First-principles data

According to PBEsol, NbRuCoAl (P4mm, tetragonal) ((001) biaxial strain, ε = -1.6%) has a density of states within about 0.2 eV of the Fermi level of 0.810 states/eV per atom, a mean Fermi velocity of 2.738 10⁵ m/s, an energy relative to the unstrained cell of 7.855 meV/atom and a mean in-plane stress, positive in tension of -4.941 GPa. At the PBEsol level, Fe₂Co₂PtNi₃ (P4mm, tetragonal) shows a density of states within about 0.2 eV of the Fermi level of 0.727 states/eV per atom, a spin polarisation near the Fermi level of -52.44 % and a largest spin moment on one atom of 2.883 μB. At the PBEsol level, FeB-type titanium monosilicide (Pnma, orthorhombic) (-1% strain applied along the [010] axis) shows a density of states within about 0.2 eV of the Fermi level of 0.310 states/eV per atom, an energy relative to the unstrained cell of 1.082 meV/atom and a uniaxial stress, positive in tension of -2.212 GPa. At the PBEsol level, Ta₃NbC₄ (Pmm2, orthorhombic) (+1% strain applied along the [001] axis) shows a density of states within about 0.2 eV of the Fermi level of 0.858 states/eV per atom. According to r²SCAN, Ni₃In₂Sb₂ (Cm, monoclinic) ((010) biaxial strain, ε = -1.5%) has a density of states within about 0.2 eV of the Fermi level of 0.448 states/eV per atom. According to LDA, Mo₂ReS₅Se (P3m1, trigonal) has a density of states within about 0.2 eV of the Fermi level of 0.406 states/eV per atom, a spin polarisation near the Fermi level of 10.30 % and a largest spin moment on one atom of 0.317 μB. As measured, unstrained La2Co3 (Cmce) has an ordered moment of 0.35 μB (powder, for Co, neutron diffraction). According to PBE, La2Co3 (Cmce) (+2% biaxial strain in the (001) plane) has a density of states within about 0.2 eV of the Fermi level of 0.952 states/eV per atom, a spin polarisation near the Fermi level of -28.97 %, a largest spin moment on one atom of 0.828 μB, an energy relative to the unstrained cell of 1.233 meV/atom and a mean in-plane stress, positive in tension of 0.559 GPa. At the SCAN level, TiCoAl2 (Pmmm) (on the lattice of TiCoCu2) shows a density of states within about 0.2 eV of the Fermi level of 0.573 states/eV per atom and a mean Fermi velocity of 3.359 10⁵ m/s. According to PBE, NiSi2 (Fm-3m) (-1% biaxial strain in the (111) plane) has a density of states within about 0.2 eV of the Fermi level of 0.301 states/eV per atom, a mean Fermi velocity of 6.660 10⁵ m/s, an energy relative to the unstrained cell of 1.994 meV/atom and a mean in-plane stress, positive in tension of -2.548 GPa. According to PBEsol, TiW (Cmmm, orthorhombic) ((001) in-plane biaxial strain of +2%, no out-of-plane cell relaxation) has a density of states within about 0.2 eV of the Fermi level of 1.373 states/eV per atom, a mean Fermi velocity of 4.035 10⁵ m/s, an energy relative to the unstrained cell of 18.21 meV/atom and a mean in-plane stress, positive in tension of 8.921 GPa. At the SCAN level, RhAl₃ (Pm3̄m, cubic) shows a density of states within about 0.2 eV of the Fermi level of 0.288 states/eV per atom and a mean Fermi velocity of 6.854 10⁵ m/s. According to r²SCAN, ZrTi₂N₃ (Immm, orthorhombic) has a density of states within about 0.2 eV of the Fermi level of 0.411 states/eV per atom. At the LDA level, TiCuAl₄ (Amm2, orthorhombic) ((001) biaxial strain, ε = +1%) shows a density of states within about 0.2 eV of the Fermi level of 0.336 states/eV per atom. According to PBEsol, tungsten diarsenide (C2/m, monoclinic) has a density of states within about 0.2 eV of the Fermi level of 0.388 states/eV per atom. At the r²SCAN level, SiSn (Cm, monoclinic) ((001) biaxial strain, ε = -1.5%) shows a density of states within about 0.2 eV of the Fermi level of 0.037 states/eV per atom, an energy relative to the unstrained cell of 4.879 meV/atom and a mean in-plane stress, positive in tension of -1.952 GPa. According to optB88-vdW, 2H-tantalum(IV) sulfide has a density of states within about 0.2 eV of the Fermi level of 0.770 states/eV per atom. According to PBE, Co2GaAl (P4/mmm) (-1% biaxial strain in the (110) plane) has a density of states within about 0.2 eV of the Fermi level of 0.517 states/eV per atom, a mean Fermi velocity of 2.533 10⁵ m/s, an energy relative to the unstrained cell of 2.912 meV/atom and a mean in-plane stress, positive in tension of -3.864 GPa. At the LDA level, tungsten carbide (R3m, rhombohedral) ((0001) biaxial strain, ε = -2.4%) shows a density of states within about 0.2 eV of the Fermi level of 0.372 states/eV per atom, a mean Fermi velocity of 4.691 10⁵ m/s, an energy relative to the unstrained cell of 27.09 meV/atom and a mean in-plane stress, positive in tension of -19.26 GPa. According to LDA, Ti₂Ga (P6₃/mmc, hexagonal) (external pressure of 7.5 GPa) has a density of states within about 0.2 eV of the Fermi level of 1.054 states/eV per atom. At the PBE level, LaPt₅ (P6/mmm, hexagonal) ((0001) biaxial strain, ε = -3%) (remark: doubtful) shows a density of states within about 0.2 eV of the Fermi level of 0.613 states/eV per atom. According to r²SCAN, Cu₄PdNiSn₂ (Pmm2, orthorhombic) has a density of states within about 0.2 eV of the Fermi level of 0.376 states/eV per atom. According to WC, ZrTiVN₃ (P3m1, trigonal) has a density of states within about 0.2 eV of the Fermi level of 0.491 states/eV per atom. According to r²SCAN, TaWSSe3 (P3m1) has a density of states within about 0.2 eV of the Fermi level of 0.426 states/eV per atom. According to LDA, In₂PSb (R3m, rhombohedral) (remark: doubtful) has a density of states within about 0.2 eV of the Fermi level of 0.050 states/eV per atom. Experimentally, unstrained YCo5 (P6/mmm) has an ordered moment of 1.48 μB (for Co, 290 K, neutron powder diffraction). According to PBEsol, YCo5 (P6/mmm) (-0.5% biaxial strain in the (0001) plane) has a density of states within about 0.2 eV of the Fermi level of 1.567 states/eV per atom, a spin polarisation near the Fermi level of -75.58 %, a largest spin moment on one atom of 1.449 μB, an energy relative to the unstrained cell of 0.496 meV/atom and a mean in-plane stress, positive in tension of -1.337 GPa. At the PBEsol level, WVSi₄ (Cmmm, orthorhombic) shows a density of states within about 0.2 eV of the Fermi level of 0.327 states/eV per atom. According to AM05, CsLaTi₂Se₆ (P6̄m2, hexagonal) has a density of states within about 0.2 eV of the Fermi level of 0.367 states/eV per atom. At the LAK level, alpha-stannous oxide ((001) biaxial strain, ε = -2.4%) shows a density of states within about 0.2 eV of the Fermi level of 0.049 states/eV per atom. At the PBE level, TaNb (Pm-3m) (at 4 GPa) shows a density of states within about 0.2 eV of the Fermi level of 1.427 states/eV per atom, a mean Fermi velocity of 5.639 10⁵ m/s, a shear modulus (Hill average) of 55.17 GPa, a Young's modulus (Hill average) of 151.6 GPa, an elastic constant C11 of 280.7 GPa and an elastic constant C12 of 160.0 GPa. At the MS2 level, Nb₄As₂O (P6̄m2, hexagonal) shows a density of states within about 0.2 eV of the Fermi level of 0.317 states/eV per atom. When unstrained BaYMn2O5 (P4/nmm) is measured, the ordered moment is 2.91 μB (for Mn, powder neutron diffraction). At the PBEsol level, BaYMn₂O₅ (P4/mmm, tetragonal) (+2.4% strain applied along the [001] axis) (remark: not the ground state) shows a density of states within about 0.2 eV of the Fermi level of 0.260 states/eV per atom, a spin polarisation near the Fermi level of 23.97 %, a largest spin moment on one atom of 3.635 μB, an energy relative to the unstrained cell of 1.914 meV/atom and a uniaxial stress, positive in tension of 2.547 GPa. According to r²SCAN, Hf₄N₃ (I4/mmm, tetragonal) has a density of states within about 0.2 eV of the Fermi level of 0.419 states/eV per atom.